{"compound": "Ru2Si", "space_group": "P63/mmc", "system": "at 16 GPa", "method": "PBEsol", "lattice constant a [Å]": 4.075, "lattice constant c [Å]": 5.151, "density [g/cm³]": 10.32, "mean distance to the nearest neighbour [Å]": 2.427, "mean distance from the Ru site to its first shell of neighbours [Å]": 2.611, "experimental value": "Ru2Si (Pnma) at ambient pressure: density = 9.749 g/cm³ (X-ray)"}
{"compound": "trigonal Cd5HgS3Te3", "space_group": "P3m1, #156", "system": "biaxially strained by +1% in the (11-20) plane", "method": "PBE", "energy relative to the unstrained cell [meV/atom]": 0.906, "mean in-plane stress, positive in tension [GPa]": 0.599}
{"compound": "rhombohedral FeNi2TeO6", "space_group": "R3, #146", "system": "biaxially strained by -1% in the (0001) plane", "method": "PET-OMat-S (machine-learned potential)", "remark": "not the ground state", "energy relative to the unstrained cell [meV/atom]": 2.124, "mean in-plane stress, positive in tension [GPa]": -3.150}
{"compound": "orthorhombic CoPt2Ni", "space_group": "Pmmm, #47", "system": "biaxially strained by +3% in the (100) plane", "method": "r2SCAN", "density of states within about 0.2 eV of the Fermi level [states/eV per atom]": 0.901, "mean Fermi velocity [10⁵ m/s]": 3.689, "spin polarisation near the Fermi level [%]": -62.67, "largest spin moment on one atom [μB]": 2.193}
{"compound": "ordered In0.75Ga0.25Se0.75S0.25", "system": "2D sheet, +1.5% in-plane biaxial strain", "method": "MS2", "ionization potential [eV]": 6.08}
{"compound": "trigonal Ge5Si", "space_group": "P3m1, #156", "system": "biaxially strained by -2% in the (0001) plane", "method": "HSE06", "calculated smallest direct gap [eV]": 1.161}
{"compound": "AlN", "method": "revPBE+D3(BJ)", "elastic constant C33 [GPa]": 367.5, "elastic constant C44 [GPa]": 117.8, "Poisson's ratio (Hill average)": 0.244, "Vickers hardness (empirical estimate) [GPa]": 19.04, "longitudinal speed of sound in a polycrystal [km/s]": 10.55, "transverse speed of sound in a polycrystal [km/s]": 6.136, "experimental value": "C33 = 395 GPa (hexagonal, single crystal, 298 K), C44 = 125 GPa (wurtzite, 298 K), Poisson's ratio = 0.24 (ceramic, substrate material), Vickers hardness = 1225 kgf/mm² (approximate value), longitudinal speed of sound = 10.72 km/s (typical polycrystalline ceramic, density 3.23 g/cm3), transverse speed of sound = 6.36 km/s"}
{"compound": "Zr2PtNi", "space_group": "Amm2", "method": "r2SCAN", "calculated band gap [eV]": 0.00}
{"compound": "orthorhombic Li2NiO2", "method": "r2SCAN", "elastic Debye temperature [K]": 620.1}
{"compound": "tetragonal Au2MnSnS4", "space_group": "I-42m, #121", "method": "PBEsol", "formation energy [eV/atom]": -0.18}
{"compound": "cubic TaTiIr4", "space_group": "F-43m, #216", "method": "PBE", "formation energy [eV/atom]": -0.29}
{"compound": "tetragonal Y4Pd4AlBi", "space_group": "P4/m, #83", "system": "+3% uniaxial deformation along [100], cell otherwise fixed", "method": "AM05", "density of states within about 0.2 eV of the Fermi level [states/eV per atom]": 0.596}
{"compound": "Al3GaP4", "space_group": "P-43m", "system": "-0.8% biaxial strain in the (111) plane", "method": "PET-OMat-S (machine-learned potential)", "energy relative to the unstrained cell [meV/atom]": 1.511, "mean in-plane stress, positive in tension [GPa]": -1.477}
{"compound": "MgCdCo2O4", "space_group": "Pm", "method": "r2SCAN", "remark": "not the ground state", "mean distance from the Co site to its 4 nearest neighbours [Å]": 1.981}
{"compound": "monoclinic Cs3GaO3", "space_group": "C2/m, #12", "method": "MACE-MPA-0+D3(BJ) (machine-learned potential)", "formation energy [eV/atom]": -1.73}
{"compound": "orthorhombic CuCrTiS4", "space_group": "Imma, #74", "system": "biaxially strained by +0.5% in the (100) plane", "method": "PBEsol", "magnetic moment [μB/atom]": 0.41}
{"compound": "orthorhombic MgCoGeO4", "space_group": "Imma, #74", "system": "biaxially strained by +1% in the (010) plane", "method": "rigid-ion Morse (force field)", "energy relative to the unstrained cell [meV/atom]": 1.904, "mean in-plane stress, positive in tension [GPa]": 2.893}
{"compound": "Ta3NbRu4", "space_group": "Pmmm", "method": "PBEsol", "density of states within about 0.2 eV of the Fermi level [states/eV per atom]": 0.842}
{"compound": "cubic NaSn2", "space_group": "Fd-3m, #227", "method": "PBE+D3(BJ)", "formation energy [eV/atom]": 0.00, "experimental value": "NaSn2 (phase not stated): formation enthalpy = -20 kcal/mol (298 K)"}
{"compound": "α-GaPO4", "method": "PBE+D4", "calculated smallest direct gap [eV]": 4.482, "experimental value": "band gap = 7.1 eV"}
{"compound": "monoclinic ordered Sn0.3Ge0.4Si0.3", "space_group": "Cm, #8", "system": "biaxially strained by -0.8% in the (100) plane", "method": "PBE", "calculated band gap [eV]": 0.00}
{"compound": "NaYF4", "space_group": "R-3m", "method": "PBE", "shear modulus (Hill average) [GPa]": 28.59, "Young's modulus (Hill average) [GPa]": 71.93, "elastic constant C11 [GPa]": 118.8, "elastic constant C12 [GPa]": 42.91, "elastic constant C13 [GPa]": 23.25}
{"compound": "ZrTiMoN3", "space_group": "P3m1", "method": "PBEsol", "density of states within about 0.2 eV of the Fermi level [states/eV per atom]": 0.485}
{"compound": "monoclinic ordered Ga0.5Al0.5Sb", "space_group": "Cm, #8", "system": "uniaxial [001] strain of +0.8%", "method": "PBE0@PBE", "calculated band gap [eV]": 1.55}